## SrTeF6 [No. 12]
LDA results
calculated smallest direct gap: 4.309 eV

## Ga3TeSeS [Cm], sheet, 2 layers
HSE06+D3 results
calculated smallest direct gap: 2.047 eV

## Ga2SSe2 [No. 8], (010) facet, film 9.4 angstroms in thickness
HSE06 results
calculated smallest direct gap: 2.889 eV

## ordered Cs0.2Rb0.8I [No. 71], (100) facet, film 7.8 angstroms in thickness
HSE06 results
calculated smallest direct gap: 4.095 eV

## ZnHfN2 [No. 122], (110) facet, film 5.0 angstroms in thickness
HSE06 results
calculated smallest direct gap: 2.221 eV

## CuAlSTe [No. 9], (010) facet, film 11.9 angstroms in thickness
r2SCAN results
calculated smallest direct gap: 1.424 eV

## Rb4BeP2 [No. 166]
HSE06 results
calculated smallest direct gap: 1.728 eV

## Ca2Hf3O8 [No. 12], (100) facet, film 5.2 angstroms in thickness
HSEsol results
calculated smallest direct gap: 4.647 eV

## HfTi2SiC4 [P3m1], (11-20) surface, 8.4 Å film
HISS results
calculated smallest direct gap: 1.744 eV

## CaZnGe [P63/mmc], (11-20) surface, 8.5 Å film
HSE06 results
calculated smallest direct gap: 0.593 eV

## NbPo2H [No. 160], ultrathin sheet, 1-layer
MS-B86bl results
calculated smallest direct gap: 1.581 eV

## Ge2Si2C [No. 8], (010) facet, film 3.6 angstroms in thickness
PBEsol results
calculated smallest direct gap: 0.803 eV

## ordered ZnS0.5Te0.5 [No. 160], (11-20) facet, film 6.1 angstroms in thickness
PBEsol results
calculated smallest direct gap: 1.921 eV

## Ca2Au2PSb [P3m1], (11-20) surface, 4.4 Å film
HSE12s results
calculated smallest direct gap: 1.051 eV

## Na2ZnSiSe4 [No. 82]
PBEsol results
calculated smallest direct gap: 2.140 eV

## La2LuScO6 [No. 156], (11-20) facet, film 3.7 angstroms in thickness
HSE06 results
calculated smallest direct gap: 3.806 eV

## AlNbO4 (aluminum niobate) [No. 18], (010) facet, film 7.4 angstroms in thickness
GW (G0W0@r²SCAN) results
calculated smallest direct gap: 4.928 eV

## MgCuAs, (11-20) film, about 8 Å thick (on the ordered crystal's own axes), with Hg for the outermost Mg
r2SCAN results
calculated smallest direct gap: 0.505 eV

## CdGeN2 (cadmium germanium nitride) [No. 122]
HSE06 results
calculated smallest direct gap: 2.047 eV

## MgAg2GeO4 [No. 82], (100) facet, film 12.5 angstroms in thickness
HSE06 results
calculated smallest direct gap: 1.779 eV

## Pb4SnSeTe4 [R-3m]
HSE06 results
calculated smallest direct gap: 0.861 eV

## B4CO4, film, in (110) orientation,, thickness: approx. 12 Å, indexing: ordered cell, substitution: Se for outermost O
MVS results
calculated smallest direct gap: 2.197 eV

## TiBr2 (titanium dibromide) [No. 12], ultrathin sheet, layer count 3
LDA results
calculated smallest direct gap: 0.257 eV

## TeSe [No. 19], (100) facet, film 9.5 angstroms in thickness
TASK results
calculated smallest direct gap: 0.995 eV
measured: bulk Se0.5Te0.5 (alloy, P3121): optical gap 0.75 eV (approximate, nominal composition, optical absorption)

## MgLu2TiO6 [R-3], (11-20) surface, 8.1 Å film
HSE06 results
calculated smallest direct gap: 4.980 eV

## monoclinic Ba2BiSbO6, (010) facet, film 6.0 angstroms in thickness
HSE06 results
calculated smallest direct gap: 3.786 eV

## TaO2 (tantalum dioxide) [No. 88], (110) facet, film 6.8 angstroms in thickness
PBEsol results
calculated smallest direct gap: 0.449 eV
measured: TaO2 (P42/mnm): band gap 0.3 eV (film, spectroscopic ellipsometry)

## ZrPbO4 [I41/a], (110) surface, 7.4 Å film
HSE06 results
calculated smallest direct gap: 2.431 eV

## KLiCu2Cl4 [I222], (100) surface, 12.7 Å film
HSE06 results
calculated smallest direct gap: 4.048 eV

## GaTe [R-3m], sheet, 3 layers
HISS results
calculated smallest direct gap: 1.992 eV
measured: GaTe (P63/mmc): smallest direct gap 1.45 eV (film, optical transmission)

## RbScTe2 [No. 166], (11-20) facet, film 6.4 angstroms in thickness
HISS results
calculated smallest direct gap: 1.982 eV

## MgScGa, (110) film, about 9 Å thick
HSE12 results
calculated smallest direct gap: 0.548 eV